CrCu3 [I4/mmm] | mBEEF (remark: not the ground state; doubtful: it includes the strain energy of another functional's geometry) | E_f 0.13 eV atom⁻¹
C6H10F6N2Si [P2/c], at 8 gigapascals | HSE06+D3 | calculated min. direct gap 4.980 eV | hole eff. mass (directional harmonic avg.) 3.057 m_e
PrNiSi [P4/nmm] | PBEsol+DMFT | max. long-lived d moment (PM state) 0.072 Bohr magnetons | largest instantaneous d-shell moment m_inst 1.000 Bohr magnetons | quasiparticle mass enhancement 1.135
Ruddlesden–Popper Li2SrNb2O7 [I4/mmm] | SevenNet-0 (machine-learned potential) | volume 12.4 Å³ per atom [experimental value: volume 11.76 Å³/atom (diffraction)]
As1 Li3 Se4 [P-43m] | DFT (r2SCAN) | volume 23.8 Å³ per atom
ordered Sc0.2In0.4Al0.4N [R3m], ordered, space group R3m, 30% unlike pairs | DFT (r2SCAN) | volumetric mass density 4.984 g/cm³ | mean NN distance 1.995 Å | cell parameter a 3.337 Å | unit-cell edge length c 82.64 Å
AlSb [R-3m], at 6 GPa | DFT (PBEsol) | volume 20.5 Å³ per atom [experimental value: AlSb (F-43m) at ambient pressure: volume 28.86 Å³/atom (diffraction)]
Na2SrCdSb2 [P-4m2] | hybrid DFT (HSE06) | electron effective mass 0.09 m_e
Ag1 Cs1 Na2 O2 [I4/mmm] | RPA@r²SCAN (remark: doubtful: it includes the strain energy of another functional's geometry) | E_f -1.12 eV atom⁻¹
Au1 Ir2 Zr1 [P4/mmm], -2% [001] uniaxial strain | hybrid DFT (HSE06) | D(E) averaged from about 0.2 eV below to about 0.2 eV above EF 0.531 states/eV per atom | average vF 5.094 10⁵ m/s
Ag1 O6 Pd1 Pt2 [Cmmm] | SCAN | reflectivity at 589 nm 35.12 % | 589 nm refractive index 3.380 | extinction coefficient k at 589 nm 1.286 | 193 nm refractive index 1.606 | extinction coefficient k at 193 nm 1.675
Al3 As5 In3 Sb1 [P3m1], fixed In3Al3P5Sb cell | hybrid DFT (HSE06) | calculated band gap 0.46 eV